Simulation summary

Within HSE, Cd5SeTe4 [R3m, no. 160] (under biaxial strain of -3% in the (0001) plane, other dimensions fixed) is found to have a minimum optical phonon frequency ω_min at the Γ point (imaginary modes negative) of 20.23 1/cm.
CdZnTe2 [P-4m2] was studied in EV93, where its calculated direct band gap equals 1.385 eV.
Pt2B [P6_3/mmc, no. 194] ((0001)-plane biaxial strain: +2.25%) was studied in OFR2, where its density of states within about 0.2 eV of the Fermi energy equals 0.554 states/eV per atom and its average in-plane stress (tensile positive) equals 6.459 GPa.
Within HSE, AuPd4Cr [Pmmm, no. 47] is found to have a calculated E_gap of 0.00 eV.
CoB [P63/mmc] was studied in r²SCAN, where its mass density equals 7.237 g/cm3, its ⟨dNN⟩ equals 1.962 Å, its lattice constant a equals 3.132 Å, its c equals 3.768 Å and its average Co-site bond length (6 nearest neighbors) equals 2.039 Å. In the lab, CoB (Pnma) shows a density of 7.25 g/cm³ (291 K).
zincite (ZnO) (uniaxial strain ε = +1% along [1-100]) was studied in optB88-vdW, where its ΔE vs. the undeformed cell equals 0.423 meV atom⁻¹ and its applied uniaxial stress (σ > 0 for tension) equals 1.002 GPa.
Co4Ca2B4ON [Cmmm, no. 65] (uniaxial strain ε = -2.4% along [100]) was studied in r²SCAN+rVV10, where its atomic volume equals 10.0 Å³ per atom.
MoAs2 [C2/m, no. 12] was studied in GGA-PBEsol, where its atomic volume equals 16.6 Å³ per atom. In the lab, MoAs2 (C2) shows a volume of 16.77 Å³/atom (diffraction).
LiSr3 [Pm-3m, no. 221] was studied in WC, where its density of states within about 0.4 eV of the Fermi energy equals 1.074 states/eV per atom.
Within MACE-MPA-0 (machine-learned potential), YLa2O3 [P-3m1, no. 164] is found to have a bulk modulus K of 147 GPa.
Within PET-OMat-S (machine-learned potential), RuTaSb [F-43m, no. 216] is found to have a κl,avg (300 K) of 14.65 W/mK and a lattice thermal conductivity (κxx + κyy + κzz)/3 at 300 K with one isotope per element of 14.83 W/mK.
Within GGA-PBEsol, Ga5N2PAs2 [R3m, no. 160] is found to have a minimum optical phonon frequency ω_min at the Γ point (imaginary modes negative) of 48.26 1/cm.
Within GGA-PBEsol, Rb2PdF6 [P-3m1] is found to have a calculated E_gap of 2.20 eV.
Within GGA-PBEsol, V2TiScP2 [I4mm, no. 107] (constrained to the ScZrV2P2 lattice) (remark: without LO-TO splitting) is found to have a maximum zone-center phonon frequency (no LO-TO splitting) of 363 1/cm.
Within WC, IrAuS2 [R-3m, no. 166] is found to have an average electron effective mass of 0.38 m₀.
Nb2W5 [R-3m] (+1% biaxial strain in the (0001) plane) was studied in GGA-PBEsol (remark: without LO-TO splitting), where its maximum zone-center phonon frequency (no LO-TO splitting) equals 244 1/cm.
Within r²SCAN+D3(BJ), TlGaSSe [R3m] (remark: without LO-TO splitting) is found to have a maximum zone-center phonon frequency (no LO-TO splitting) of 292 1/cm.
CuTiSiP [P4/nmm, no. 129] was studied in PET-OMAD-S (machine-learned potential), where its formation energy equals -0.67 eV per atom.
GaB2As3 [Imm2, no. 44] was studied in r²SCAN (remark: without LO-TO splitting), where its maximum zone-center phonon frequency (no LO-TO splitting) equals 643 1/cm.
Within r²SCAN, SrCa2PbTe3Se [Pm] is found to have a mass density of 5.261 g/cm3, a ⟨dNN⟩ of 3.119 Å, a lattice constant a of 7.833 Å, a b of 4.535 Å, a c of 7.872 Å and an interaxial angle β in the conventional cell of 109.2 deg.
ZrW2S6 [C2/m] was studied in rVV10 (remark: without LO-TO splitting), where its maximum zone-center phonon frequency (no LO-TO splitting) equals 406 1/cm.
ZrSe3 [P2_1/m, no. 11] ((001)-plane biaxial strain: +1.5%) was studied in HSE06+D3(BJ), where its calculated E_gap equals 0.93 eV. In experiments on unstrained ZrSe3 (ZrSe3 type, P21/m), the optical gap is 1.25 eV.
Within LAK, C54 TiGe2 [Fddd] (remark: doubtful: it includes the strain energy of another functional's geometry) is found to have a formation energy of -0.26 eV per atom.
MgBiSbF8 [Cm] was studied in r²SCAN+D4+SOC, where its atomic volume equals 14.1 Å³ per atom.